Pb2HfTiO6 (space group Pmm2) by DFT-PBE => lattice parameter a 4.054 Å, lattice parameter b 8.012 Å, lattice constant c 4.287 Å, density ρ 8.786 g/cm3, mean NN distance 2.054 Å, minimum distance from Ti to its nearest neighbors 1.765 Å
Janus SnSSe (space group P3m1) by PBE+D3(BJ) => modulus of rigidity (Hill average) 21.67 GPa, Hill Young's modulus EH 54.05 GPa, c12 30.95 GPa, c13 15.91 GPa, c33 31.72 GPa
YBa2Cu3O7 (space group Pmmm, orthorhombic), shear strain of +2.25% between the [010] and [100] directions by DFT-PBEsol => D(E) averaged from about 0.4 eV below to about 0.4 eV above EF 0.313 states/eV per atom, total energy per atom referenced to zero strain 1.853 meV/atom, shearing stress (τ) 2.024 GPa
Ba2ZnTeO6 (space group Fm-3m, cubic) by MACE-MPA-0 (machine-learned potential) (remark: without LO-TO splitting) => highest optical phonon frequency at Γ 642 cm⁻¹
NbMoRuCo (space group Pmmm, orthorhombic), biaxially strained by +1.2% in the (001) plane by DFT-PBEsol => volume 14.1 Å³ per atom
NaZnP (space group P4/nmm, tetragonal), uniaxial strain ∥ [001]: +1.5% by DFT-PBEsol (remark: doubtful) => mean high-frequency relative permittivity 9.659
aluminium nitride (space group F-43m, cubic) by PET-MAD-S 1.6 (machine-learned potential) => bulk elastic modulus 192 GPa; vs experiment: AlN (wurtzite, P63mc): bulk modulus 208 GPa (powder, high-pressure XRD)
lanthanum lutetium oxide (space group P3m1, trigonal) by SevenNet-l3i5 (machine-learned potential) (remark: without LO-TO splitting) => highest optical phonon frequency at Γ 508 cm⁻¹
cubic Laves phase TaCo2 by DFT-PBEsol (remark: doubtful: it includes the strain energy of another functional's geometry) => formation energy per atom -0.25 eV atom⁻¹
hcp elemental iron, uniaxial strain ∥ [11-20]: +3% by PET-OMAD-S (machine-learned potential) => volume 10.0 Å³ per atom; vs experiment: unstrained Fe (Im-3m): volume 11.77 Å³/atom (300 K, diffraction)
TiMnCo (space group Imma, orthorhombic) by DFT-PBEsol => density ρ 7.469 g/cm3, mean NN distance 2.424 Å, lattice parameter a 4.503 Å, lattice parameter b 4.746 Å, lattice constant c 6.730 Å, average distance from the Ti site to its 16 nearest neighbors 2.769 Å
alpha-bismuth iron oxide, under 2.5 GPa by LAK => calculated Eg^dir 2.250 eV
RuCo7 (space group Amm2, orthorhombic), uniaxial strain ∥ [010]: -1% by DFT-PBE => calculated bandgap energy 0.00 eV
Mo4IrPt2Ag (space group Pmm2, orthorhombic) by DFT-PBE => D(E) averaged from about 0.2 eV below to about 0.2 eV above EF 0.723 states/eV per atom
CdI2-type hafnium(IV) selenide, uniaxial ε_[11-20] = -1.5%, ε⊥ = 0 by PBE+D3(BJ) => total energy per atom referenced to zero strain 2.525 meV/atom, uniaxial stress (tension positive) -1.908 GPa
InSe, sheet, +0.8% uniaxial strain in its plane, at right angles to a shortest lattice vector by DFT-PBE => E_vac − E_VBM 5.93 eV